At the r2SCAN meta-GGA level, Li7TaO4F4 (I4/mmm) shows a calculated bandgap energy of 2.5 eV. According to HSE06 hybrid DFT, spinel cadmium aluminum oxide (Fd-3m) has a calculated smallest direct gap of 4.50 eV, a D_calc of 5.22 g/cm3 and a signed distance to the hull of all other phases (positive above) of 10 meV/atom. According to r2SCAN+rVV10, RhLiRb2Br6 (P-3m1) has a net spin moment of 0.0 Bohr magnetons per atom. According to GGA-PBE, OsCeSi (I41md) has a cell volume per atom of 21 Å3/atom. When OsCeSi (P4/nmm) is measured, the volume is 20.02 Å³/atom (diffraction). According to phonons alone in PBEsol, at 300 K, Li2PdAg2 (R-3m) has an electron MFP at 300 K of 31.2 nm. At the r2SCAN+rVV10 level, RaSrMg2Se4 (Cm) shows a ΔEf of -1.9 eV per atom. According to r2SCAN+rVV10, NbHg2S2 (Cmc21) has a D_calc of 8.39 g/cm3, a signed distance to the hull of all other phases (positive above) of -12 meV/atom, a crystal binding energy relative to isolated atoms of 3.65 eV per atom and an electronic DOS g(EF) of 0.39 per eV per atom. According to r2SCAN+rVV10, YGe3 (Cmcm) has a D_calc of 6.12 g/cm3, a signed distance to the hull of all other phases (positive above) of 222 meV/atom, a crystal binding energy relative to isolated atoms of 4.45 eV per atom and an electronic DOS g(EF) of 0.39 per eV per atom.